Calculated properties

According to DFT-LDA, iron nickel boride (Fe₃NiB₂) (Fmm2) (+2.25% shear strain between [001] and [100]) has a net moment of 1.05 μB/atom.
According to GGA-PBEsol, the Th-Ni compound ThNi₂ (Fd3̄m) (on the lattice of ThIr2) has a net moment of 0.00 μB/atom.
At the DFT-LDA level, CoCu3 (P63/mmc) shows a net moment of 0.33 μB/atom.
According to GGA-PBE, the Rb-Ni-Bi compound Rb₂NiBi₂ (Cmcm) has a net moment of 0.01 μB/atom.
According to GGA-PBEsol, titanium niobium chromium nitride (Ti₂Nb₃CrN₆) (P3m1) has a net moment of 0.18 μB/atom.
According to r2SCAN meta-GGA, sodium lanthanum manganese fluoride (NaLaMn₂F₈) (I422) has a net moment of 0.00 μB/atom.
At the GGA-PBE level, Sb₂TiScO₆ (Pmm2) shows a net moment of 0.04 μB/atom.
According to r2SCAN meta-GGA, Ba3NiO4F (I4/mcm) has a net moment of 0.00 μB/atom.
According to PBE+U, sodium barium iron oxide (NaBaFeO₃) (Cmce) has a net moment of 0.00 μB/atom.
According to GGA-PBEsol, FeB-type MnB (Pnma) (at 4.5 GPa) has a net moment of 0.87 μB/atom. Experimentally, MnB (Pnma) at ambient pressure has a saturation moment per atom of 0.9182 μB (powder, magnetometry).
At the GGA-PBE level, Ni (Fm-3m) shows a net moment of 0.66 μB/atom. In the lab, it shows a saturation moment per atom of 0.616 μB (fcc, ground state, T = 0).
At the GGA-PBEsol level, V2CN (P-3m1) (+2% uniaxial strain along [0001]) shows a net moment of 0.03 μB/atom.